Simulation summary

formula, space group, system, measured, method, remark, result
TlAgI₄, C2, -, -, DFT (PBE), -, ρ_calc 3.42 g/cc; energy relative to the most stable decomposition products 41 meV per atom; cohesive energy of the solid 1.91 eV per atom
Y₄Sn₃, I4̄3d, -, -, DFT (r2SCAN), -, total magnetic moment per atom 0.0 μB per atom
Ca₂LuRuO₆, P4₂/n, transition: Néel, -, r2SCAN fit to orders, -, Curie-Weiss temperature from energy mapping -214 K
Fe₂CrSe₄, P1̄, -, -, DFT (r2SCAN), -, average volume per atom 20 Å³/atom
ScVF₆, Imma, -, -, r2SCAN+U, -, ρ_calc 2.32 g/cc; energy relative to the most stable decomposition products 24 meV per atom
zincblende MgSe, -, -, "MgSe (Fm-3m): formation enthalpy -293 kJ/mol, or -1.52 eV/atom (powder, tabulated experimental enthalpy)", DFT (PBEsol), -, formation energy per atom -1.2 eV per atom
Cs₂LiInF₆, P3̄m1, -, -, hybrid DFT (HSE06), -, calculated smallest direct gap 7.82 eV
Mn₂Ni₂GeSb, I4̄2d, -, -, DFT (r2SCAN), -, largest local moment 3.69 μB; net magnetization 0.92 T; magnitude of the spin polarization at the Fermi level 34 %; min(E_non-FM) − EFM 166 meV per magnetic atom
TiVSi, P4/nmm, -, -, DFT (r2SCAN), -, ρ_calc 4.89 g/cc; cohesive energy of the solid 5.39 eV per atom; Fermi-level density of states 0.539 per eV per atom
Cs₂RbYI₆, Fm3̄m, -, -, hybrid DFT (HSE06), -, calculated band gap Eg 4.4 eV
PrCu₂O₄, C2/c, -, -, DFT (PBE), 4f moments left out, largest local moment 0.38 μB; net magnetization 0.00 T; magnitude of the spin polarization at the Fermi level 0.0 %; min(E_non-FM) − EFM -1 meV per magnetic atom
BaBiBS₄, C2/m, -, -, DFT (r2SCAN), -, formation energy per atom -1.1 eV per atom
Ca₂ThP₂, R3̄m, -, -, r2SCAN+rVV10, -, total magnetic moment per atom 0.0 μB per atom
calcite LuBO₃, R3̄c, -, -, DD-r2SCANH with spin-orbit coupling, -, calculated band gap Eg 8.7 eV
shandite-type Pd₃Pb₂S₂, -, -, -, hybrid DFT (HSE06), -, calculated band gap Eg 0.0 eV
Sr₅Co₂Fe₂O₁₁, I4/mmm, -, -, r2SCAN+U, -, ρ_calc 5.26 g/cc
MnFeIr₄, P4mm, -, -, DFT (r2SCAN), -, largest local moment 3.44 μB; net magnetization 0.00 T; magnitude of the spin polarization at the Fermi level 0.0 %; min(E_non-FM) − EFM -232.2 meV per magnetic atom
NaYb₃TaO₆, R3̄c, ISPIN = 1, -, r2SCANh, -, calculated smallest direct gap 1.34 eV; ρ_calc 9.59 g/cc
EuMgZn, Pnma, -, -, DFT (PBE), -, modulus of rigidity 13 GPa; elastic modulus (E) 34 GPa
KVF₆, Fm3̄m, -, -, DFT (PBE), -, ρ_calc 1.86 g/cc; energy relative to the most stable decomposition products -119 meV per atom; cohesive energy of the solid 4.52 eV per atom
Lu₂MgZr₄O₁₂, P1, -, -, DFT (r2SCAN), -, total magnetic moment per atom 0.0 μB per atom
LaNi₃Si₂, P6/mmm, -, -, DFT (r2SCAN), -, ρ_calc 6.93 g/cc; energy relative to the most stable decomposition products 117 meV per atom; cohesive energy of the solid 5.13 eV per atom; Fermi-level density of states 0.81 per eV per atom
Ba₂Bi, Fm3̄m, -, -, "the learned potential PET-MAD, at its own relaxed structure and not DFT's", -, volume after relaxation with a machine learning potential 48.51 Å³/atom; MLFF-predicted E_form after MLFF relaxation -0.926 eV per atom; ΔE_MLIP vs. competing phases (all phases MLIP-relaxed) 103 meV per atom
KNi3PbS2, R-3m, -, -, r2SCAN+rVV10, -, average volume per atom 21 Å³/atom
NaLa2Cu3P3, P63/mcm, -, -, DFT (r2SCAN), -, total magnetic moment per atom 0.0 μB per atom
RbCrICl₂, P4₂/mcm, -, -, r2SCAN+U, -, formation energy per atom -1.4 eV per atom
LiPbGaF₆, P3̄1c, -, -, PBE0, -, formation energy per atom -2.8 eV per atom
Cs3MnI5, I4/mcm, -, -, r2SCAN+U, -, ρ_calc 4.08 g/cc; energy relative to the most stable decomposition products -3 meV per atom
tetragonal CuRh₂O₄, -, -, -, hybrid DFT (HSE06), -, total magnetic moment per atom 0.0 μB per atom
CrNbVO₆, P4₂nm, -, -, PBE+U, -, average volume per atom 11 Å³/atom
ZrGeTe₄, Cmc2₁, -, -, DFT (r2SCAN), -, B0 20 GPa
C₃N, R3̄m, -, -, r2SCAN+rVV10, -, ρ_calc 2.52 g/cc; energy relative to the most stable decomposition products 223 meV per atom; cohesive energy of the solid 6.77 eV per atom